formula & symmetry & case & functional & remark & result & lab value \\
\hline
L11 silver antimony telluride & - & - & PET-OMAD-S (machine-learned potential) & - & second-order elastic constant C$_{44}$ 30.71 GPa; Poisson's ratio (Hill) 0.323; polycrystalline P-wave velocity 3.326 km s⁻¹; transverse elastic wave velocity in the polycrystal 1.702 km s⁻¹; elastic Debye temperature θ$_D$ 189.3 K & AgSbTe2 (alloy, Fm-3m): longitudinal speed of sound = 2.758 km/s (97% dense, ultrasonic pulse-echo), transverse speed of sound = 1.629 km/s (97% dense, ultrasonic pulse-echo) \\
L12 Fe$_3$Ga & - & - & PBEsol & - & average volume per atom 11.6 A^3/atom & volume = 12.67 Å³/atom (diffraction) \\
γ'-MoC & P63/mmc & on the lattice of MoN & HSE06 & - & computed band gap 0.00 eV & unstrained MoC (phase not stated): band gap = 0 eV (a metal, no gap) \\
Pt2B & Fm-3m & - & PBEsol & - & average volume per atom 12.7 A^3/atom & - \\
ordered Sr$_2$Si$_{0.5}$Ge$_{0.5}$O$_4$ & F222 & - & AM05 & - & Sr$_2$GeO$_4$–Sr$_2$SiO$_4$ mixing energy (Fddd endmembers as reference) 3.097 meV atom⁻¹ & - \\
ordered Mg$_{0.5}$Zn$_{0.5}$SnO$_3$ & R3 & - & r2SCAN+rVV10 & - & m$_e$* 0.27 m0 & - \\
TiPtCu$_2$ & P4/mmm & on the lattice of HfPtCu2 & SCAN & - & magnetic moment per atom 0.26 μ_B/atom & - \\
ZrSe$_2$I$_2$ & C2/m & +2% biaxial strain in the (001) plane, other dimensions held & r2SCAN+D3(BJ) & without LO-TO splitting & highest optical phonon frequency at Γ 320 cm^-1 & - \\
Mg2ZnO3 & Immm & +2.4% shear strain between [010] and [100] & DD-RSH-CAM & - & computed band gap 6.42 eV & - \\
ordered VCoSi$_{0.25}$Ge$_{0.75}$ & P$\bar{4}$3m & - & HSE06 & - & ΔE$_f$ -0.32 eV atom⁻¹ & - \\
NiCu$_2$Pt & P4/mmm & - & r2SCAN-L & - & ΔE$_f$ -0.07 eV atom⁻¹ & - \\
MoAl5 & Amm2 & - & PBEsol & - & average volume per atom 15.4 A^3/atom & MoAl5 (R-3c): volume = 15.47 Å³/atom (diffraction) \\
W5S6Se4 & Cm & - & HSE06+D3(BJ) & doubtful: it includes the strain energy of another functional's geometry & ΔE$_f$ -0.84 eV atom⁻¹ & - \\
post-aragonite strontium carbonate & - & - & PBEsol & - & lowest zone-center optical phonon frequency (negative if imaginary) -28.49 cm^-1; mean clamped-ion dielectric constant 3.194; directionally averaged long-wavelength refractive index 1.787 & SrCO3 (Pnma): refractive index = 1.61 (at 589 nm) \\
monoclinic Ba1 Hf1 O5 Si1 & C2/c & - & r2SCAN+D3(BJ)-ATM & - & hole effective mass m$_h$* harmonically averaged over directions 1.527 m0 & - \\
Ag4AuSn & C2 & -1.2% uniaxial strain along [001] & BEEF-vdW & - & DOS near E$_F$ (about ±0.2 eV) 0.293 states/eV per atom; strain energy per atom 0.660 meV atom⁻¹; stress along the uniaxial loading direction (positive for tension) -0.826 GPa & - \\
TaSe$_2$F & Imma & - & HSE06 & - & DOS near E$_F$ (about ±0.2 eV) 0.133 states/eV per atom & - \\
scandium(III) telluride & C2/c & - & PBEsol & - & average volume per atom 28.6 A^3/atom & Sc2Te3 (Fddd): volume = 29.41 Å³/atom (298 K, diffraction) \\
ZrCu2Ga & Fm-3m & - & r2SCAN+rVV10+SOC & - & computed band gap 0.00 eV & - \\
Ba$_3$SSe$_2$ & P$\bar{3}$m1 & - & HSE06 & - & unit-cell edge length a 4.636 angstrom; unit-cell edge length c 11.37 angstrom; mass per unit volume 4.724 g/cm³; average nearest-neighbour interatomic distance 3.268 angstrom; average distance from Ba to its 6 nearest neighbors 3.280 angstrom & - \\
Y$_2$ZrScP$_2$ & Immm & -1.6% biaxial strain in the (001) plane & HSE06 & - & computed band gap 0.00 eV & - \\
Ti$_3$NbCN$_3$ & P4/mmm & - & r²SCAN & - & computed band gap 0.00 eV & - \\
CdInGaTe$_2$S$_2$ & P1 & on the lattice of ZnInGaTe2S2 & PBEsol & - & lowest zone-center optical phonon frequency (negative if imaginary) 54.17 cm^-1 & - \\
Al6P5As & P-4m2 & - & PBEsol & - & lowest zone-center optical phonon frequency (negative if imaginary) 76.34 cm^-1; mean clamped-ion dielectric constant 8.495; average lattice thermal conductivity at 300 K 41.81 W m-1 K-1; 300 K lattice thermal conductivity (LTC) transverse to the c axis 48.48 W m-1 K-1; lattice thermal conductivity parallel to c (300 K) 28.45 W m-1 K-1; mean phonon thermal conductivity κ$_{ph}$ at 300 K, excluding phonon-isotope scattering 41.81 W m-1 K-1 & - \\